Computed values

[PBEsol] Ta2NbCN2 (P-6m2): E_f = -1.01 eV atom⁻¹
[PBE] hcp magnesium metal (P6₃/mmc, hexagonal), biaxially strained by +1.5% in the (0001) plane: DOS within ~0.2 eV of EF = 0.438 states/eV per atom, average vF = 9.270 10⁵ m/s, Drude plasma energy ħω_p averaged over directions = 7.645 eV, intraband plasma frequency ωp (E ∥ ab) = 7.514 eV, unscreened plasma frequency along c = 7.901 eV, (ρλ)_avg over directions = 9.608 10⁻¹⁶ Ω m²
[PBE] Ba₄Se₃O (Pm3̄m, cubic): E_f = -2.01 eV atom⁻¹
[HSE06@PBE] Ga2AlPAs2 (I-4m2): calculated Eg^dir = 2.137 eV
[PBE] cubic zirconium mononitride, biaxially strained by -2.25% in the (001) plane: DOS within ~0.2 eV of EF = 0.325 states/eV per atom, average vF = 10.18 10⁵ m/s, Drude plasma energy ħω_p averaged over directions = 8.974 eV, intraband plasma frequency ωp (E ∥ ab) = 9.086 eV, unscreened plasma frequency along c = 8.746 eV, (ρλ)_avg over directions = 6.516 10⁻¹⁶ Ω m² [lab value: ZrN (Fm-3m): plasma energy = 7.35 eV (film, 295 K, Drude-Lorentz fit to published optical spectra), plasma energy = 8.07 eV (at room temperature, by spectroscopic ellipsometry, on an epitaxial film)]
[r2SCAN] Ag2In (R-3m): E_f = 0.03 eV atom⁻¹
[HSE06@PBE] tetragonal magnesium hydride, +4.5% [001]/[100] shear strain: calculated band-gap energy = 4.71 eV
[PBEsol] AlH3 (R-3c), at 20 GPa: volume change = -24.22 %
[PBE] rock-salt cesium fluoride: modulus of rigidity (Hill average) = 9.51 GPa, Young's modulus (Voigt–Reuss–Hill average) = 24.74 GPa, c11 = 37.21 GPa, c12 = 12.49 GPa, c44 = 7.97 GPa, Voigt-Reuss-Hill Poisson ratio ν_VRH = 0.301 [lab value: shear modulus = 9.61 GPa (NaCl structure, polycrystal, 298 K, Voigt-Reuss-Hill average of single-crystal constants, from single-crystal elastic constants), Young's modulus = 25.41 GPa (NaCl structure, polycrystal, 298 K, Voigt-Reuss-Hill average of single-crystal constants, from single-crystal elastic constants), C11 = 44.06 GPa (NaCl structure), C12 = 12.45 GPa (300 K), C44 = 7.03 GPa (NaCl structure, single crystal, 298 K, adiabatic, ultrasonic), Poisson's ratio = 0.318 (Voigt-Reuss-Hill average of Haussühl's measured elastic constants)]
[SevenNet-l3i5+D3(BJ) (machine-learned potential)] zinc silicon nitride (R3m, rhombohedral) (remark: without LO-TO splitting): ω_max(Γ) = 1046 cm^-1
[HSE06] cubic cadmium telluride, uniaxial strain ∥ [110]: +2.4%: calculated band-gap energy = 1.48 eV [lab value: unstrained CdTe (zincblende, F-43m): band gap = 1.4 eV]
[r2SCAN] Hf₂TaC₃ (P3̄m1, trigonal): volume per atom = 12.0 Å3/atom
[PET-OMat-S (machine-learned potential)] body-centered cubic metallic lead: volume per atom = 31.6 Å3/atom [lab value: Pb (Fm-3m): volume = 30.33 Å³/atom (diffraction)]
[PBEsol] calcium fluoride (Fm3̄m, cubic), biaxially strained by +1.5% in the (001) plane: density = 3.179 g/cm^3, mean NN distance = 2.366 Å, minimum first-shell distance around Ca = 2.366 Å, longest Ca–neighbour distance in the first coordination sphere = 2.366 Å, strain component in the direction normal to (001) = -0.823 % [lab value: unstrained CaF2 (CaF2 type, Fm-3m): density = 3.18 g/cm³]
[PBEsol] ZnMgSe₂ (P3m1, trigonal), biaxially strained by -1% in the (0001) plane: strain component in the direction normal to (0001) = 0.771 %
[r2SCAN] 9R Li (R-3m), +2.25% shear strain between [11-20] and [0001]: DOS within ~0.2 eV of EF = 0.458 states/eV per atom, average vF = 8.508 10⁵ m/s, Drude plasma energy ħω_p averaged over directions = 6.779 eV, (ρλ)_avg over directions = 9.780 10⁻¹⁶ Ω m², strain-induced change in total energy = 0.178 meV per atom, shear stress component = 0.116 GPa [lab value: unstrained Li (Im-3m): plasma energy = 6.4 eV (by fitting optical data)]